Computed values

## ZnAl3GeN5 (space group P21)
r²SCAN results
high-frequency dielectric constant ε_∞: 4.66
lowest optical phonon frequency ω_opt(Γ): 109 cm^-1
highest zone-centre phonon wavenumber with the longitudinal-optical (LO) correction: 882 cm^-1
average frequency ω_avg of the polar lattice vibrations: 580 cm^-1

## BaO₆PbTi₂ (space group I4mm)
r2SCANh results
high-frequency dielectric constant ε_∞: 5.39
lowest optical phonon frequency ω_opt(Γ): 80 cm^-1
highest zone-centre phonon wavenumber with the longitudinal-optical (LO) correction: 826 cm^-1

## AlBa₂SbTe₅ (space group Pnma)
r²SCAN results
high-frequency dielectric constant ε_∞: 8.16

## Cu5O2(PO4)2 (space group P-1)
HSE06, on the structure from r2SCAN+U results
high-frequency dielectric constant ε_∞: 3.51

## HfNNbO₃ (space group P2₁)
HSE results
high-frequency dielectric constant ε_∞: 5.90
lowest optical phonon frequency ω_opt(Γ): 126 cm^-1
highest zone-centre phonon wavenumber with the longitudinal-optical (LO) correction: 819 cm^-1

## VWO5 (space group P-1)
HSE06, on the structure from r2SCAN+U results
high-frequency dielectric constant ε_∞: 5.47

## Hg₈Mo₃O₁₃ (space group P2/c)
r²SCAN results
high-frequency dielectric constant ε_∞: 6.36

## O₁₂Sc₂Si₃Sr₃ (space group Ia-3d)
r2SCAN0 results
high-frequency dielectric constant ε_∞: 3.07
lowest optical phonon frequency ω_opt(Γ): 96 cm^-1
highest zone-centre phonon wavenumber with the longitudinal-optical (LO) correction: 997 cm^-1

## Ba₃GeO (space group Pnma)
r²SCAN results
high-frequency dielectric constant ε_∞: 13.63
lowest optical phonon frequency ω_opt(Γ): 33 cm^-1
highest zone-centre phonon wavenumber with the longitudinal-optical (LO) correction: 297 cm^-1
average frequency ω_avg of the polar lattice vibrations: 87 cm^-1

## GaLiO₆Ti₂ (space group Cm)
GGA-PBEsol results
high-frequency dielectric constant ε_∞: 5.00
lowest optical phonon frequency ω_opt(Γ): 106 cm^-1
highest zone-centre phonon wavenumber with the longitudinal-optical (LO) correction: 784 cm^-1
zero-frequency birefringence: 3.72
lowest polar phonon frequency: 106 cm^-1

## AlLaO₆SnTi (space group R3)
r2SCANh results
high-frequency dielectric constant ε_∞: 5.36
lowest optical phonon frequency ω_opt(Γ): 79 cm^-1
highest zone-centre phonon wavenumber with the longitudinal-optical (LO) correction: 812 cm^-1

## AsBO₃ (space group Pna2₁)
r²SCAN results
high-frequency dielectric constant ε_∞: 2.51
lowest optical phonon frequency ω_opt(Γ): 46 cm^-1
highest zone-centre phonon wavenumber with the longitudinal-optical (LO) correction: 1414 cm^-1

## tetragonal BaO₃Ti
r²SCAN results
high-frequency dielectric constant ε_∞: 5.44
lowest optical phonon frequency ω_opt(Γ): -127 cm^-1
highest zone-centre phonon wavenumber with the longitudinal-optical (LO) correction: 742 cm^-1
lab value: electronic permittivity = 5.3 (tetragonal perovskite, single crystal, ellipsometry)

## ordered Ge₀.₇₅Si₀.₂₅S₂ (space group C2)
r²SCAN results
high-frequency dielectric constant ε_∞: 4.78

## Ga2Nb4O13 (space group C2/m)
r²SCAN results
high-frequency dielectric constant ε_∞: 4.48
lowest optical phonon frequency: 51 cm^-1
highest zone-centre phonon wavenumber with the longitudinal-optical (LO) correction: 1001 cm^-1
refractive index for light polarised along the slowest principal axis: 2.15
largest principal Born effective charge of Nb: 7.28 e

## N₂Nb₂O₆TiZr (space group P-1)
r²SCAN results
high-frequency dielectric constant ε_∞: 7.34
lowest optical phonon frequency ω_opt(Γ): 116 cm^-1
highest zone-centre phonon wavenumber with the longitudinal-optical (LO) correction: 819 cm^-1

## O₂Ti (space group Pbcn)
HSE results
high-frequency dielectric constant ε_∞: 5.98
lowest optical phonon frequency ω_opt(Γ): 42 cm^-1
highest zone-centre phonon wavenumber with the longitudinal-optical (LO) correction: 844 cm^-1
lab value: O2Ti (P42/mnm): electronic permittivity = 6.34 (average over crystal directions)

## BaN₄O₂SrW₂ (space group Pc)
r2SCANh results
high-frequency dielectric constant ε_∞: 6.84
lowest optical phonon frequency ω_opt(Γ): 96 cm^-1
highest zone-centre phonon wavenumber with the longitudinal-optical (LO) correction: 1056 cm^-1

## O₈Ru₃Sr₂ (space group C2/m)
HSE06, on the structure from r2SCAN results
high-frequency dielectric constant ε_∞: 5.21

## ZnGa4Se5 (space group P-3m1)
HSE06+D3 results
high-frequency dielectric constant ε_∞: 6.77
lowest optical phonon frequency ω_opt(Γ): 12 cm^-1
highest zone-centre phonon wavenumber with the longitudinal-optical (LO) correction: 312 cm^-1

## chalcopyrite-type BeP₂Si
r²SCAN results
high-frequency dielectric constant ε_∞: 8.68
lowest optical phonon frequency ω_opt(Γ): 198 cm^-1
highest zone-centre phonon wavenumber with the longitudinal-optical (LO) correction: 617 cm^-1
average frequency ω_avg of the polar lattice vibrations: 469 cm^-1

## Al₅Gd₃O₁₂ garnet
HSE06, on the structure from r2SCAN results
high-frequency dielectric constant ε_∞: 3.39

## O₂Si (space group P-62c)
r²SCAN results
high-frequency dielectric constant ε_∞: 1.86
lowest optical phonon frequency ω_opt(Γ): -67 cm^-1
highest zone-centre phonon wavenumber with the longitudinal-optical (LO) correction: 1286 cm^-1
lab value: O2Si (phase not stated): electronic permittivity = 2.3 (square of refractive index)

## HI₂K (space group Pmn2₁)
r2SCANh results
high-frequency dielectric constant ε_∞: 2.87
lowest optical phonon frequency ω_opt(Γ): 29 cm^-1
highest zone-centre phonon wavenumber with the longitudinal-optical (LO) correction: 1610 cm^-1

## F₂LaN₃ (space group P2₁/m)
r2SCANh results
high-frequency dielectric constant ε_∞: 2.64
lowest optical phonon frequency ω_opt(Γ): 100 cm^-1
highest zone-centre phonon wavenumber with the longitudinal-optical (LO) correction: 2329 cm^-1

## Tm2ZrO5 (space group C2/m)
r2SCAN0 results
high-frequency dielectric constant ε_∞: 3.28
lowest optical phonon frequency ω_opt(Γ): 87 cm^-1
highest zone-centre phonon wavenumber with the longitudinal-optical (LO) correction: 834 cm^-1

## CsCuS₄TiZn (space group P2)
HSEsol results
high-frequency dielectric constant ε_∞: 3.91
lowest optical phonon frequency ω_opt(Γ): 42 cm^-1
highest zone-centre phonon wavenumber with the longitudinal-optical (LO) correction: 488 cm^-1

## NiO₆Ta₂ (space group Pbcn)
HSE06, on the structure from r2SCAN results
high-frequency dielectric constant ε_∞: 4.85

## trirutile MgO₆Ta₂
r²SCAN results
high-frequency dielectric constant ε_∞: 4.68
lowest optical phonon frequency: 25 cm^-1
highest zone-centre phonon wavenumber with the longitudinal-optical (LO) correction: 891 cm^-1
refractive index for light polarised along the slowest principal axis: 2.23
largest principal Born effective charge of Ta: 7.72 e

## MgO₄W (space group P-1)
r2SCANh results
high-frequency dielectric constant ε_∞: 3.58
lowest optical phonon frequency ω_opt(Γ): 81 cm^-1
highest zone-centre phonon wavenumber with the longitudinal-optical (LO) correction: 1057 cm^-1
zero-frequency birefringence: 1.64
lowest polar phonon frequency: 186 cm^-1

## Li2Sn2Te3 (space group R-3m)
r²SCAN results
high-frequency dielectric constant ε_∞: 15.34

## SrB2O4 (space group C2)
r²SCAN results
high-frequency dielectric constant ε_∞: 2.65
lowest optical phonon frequency ω_opt(Γ): 109 cm^-1
highest zone-centre phonon wavenumber with the longitudinal-optical (LO) correction: 1588 cm^-1